Computed values

| compound | symmetry | case | theory | cell volume per atom [Å³ per atom] | observed |
|---|---|---|---|---|---|
| H27Li4Pt9 | P6/mmm, No. 191 | - | r2SCAN | 10.1 | - |
| Ta3MoMn4 | Im-3m | - | r2SCAN | 13.9 | - |
| CaN12NaNi2Ti8 | C2/m, No. 12 | - | r2SCAN | 10.7 | - |
| Ag5F12H2 | P2_1/c, No. 14 | - | r2SCAN | 12.8 | - |
| CrMoF7 | C2221 | - | r2SCAN+U+rVV10 | 11.9 | - |
| Mg3Rh2Sb4 | R3, No. 146 | - | r2SCAN+rVV10 | 22.4 | - |
| Mg2Sc2Te5 | C2/c, No. 15 | - | r2SCAN+rVV10 | 28.1 | - |
| Sc29Ta8Ag38Al5 | I-42m | - | r2SCAN | 19.0 | - |
| Ba2Sc2Te5 | Immm, No. 71 | - | r2SCAN | 33.9 | - |
| AlCrN4Zn3 | P1, No. 1 | - | r2SCAN | 11.6 | - |
| MgMo2O4 | Ima2, No. 46 | - | r2SCAN+U | 12.1 | - |
| CrS2Ta2 | I4/mmm, No. 139 | - | r2SCAN | 16.9 | - |
| C2CuMnO6 | P2/c, No. 13 | - | r2SCAN+U | 9.9 | - |
| CuLi5O3 | P3m1, No. 156 | - | r2SCAN | 8.5 | - |
| Mg2WSe5 | P1 | - | r2SCAN+rVV10 | 22.5 | - |
| Ti2Nb8Te3Se13 | P3m1 | - | r2SCAN | 21.6 | - |
| TiSn2 | I4/mmm | - | r2SCAN | 22.8 | - |
| LuO6Sc3 | Pcca, No. 54 | - | r2SCAN | 12.4 | - |
| Cs3GeS3Te | C2/m, No. 12 | - | r2SCAN | 42.1 | - |
| P-gold(I) bromide | - | treated as non-magnetic | r2SCAN+rVV10 | 27.2 | AuBr (P42/ncm): volume = 28.02 Å³/atom (diffraction) |
| NbSn2Te6 | P6_3/mmc, No. 194 | - | r2SCAN+rVV10 | 31.0 | - |
| NaAgSiF6 | Pna21 | - | r2SCAN | 12.7 | - |
| AgNbO4Sr | C2/c, No. 15 | - | r2SCAN | 16.1 | - |
| BaYNiO4 | Cmcm | - | r2SCAN+U | 13.1 | - |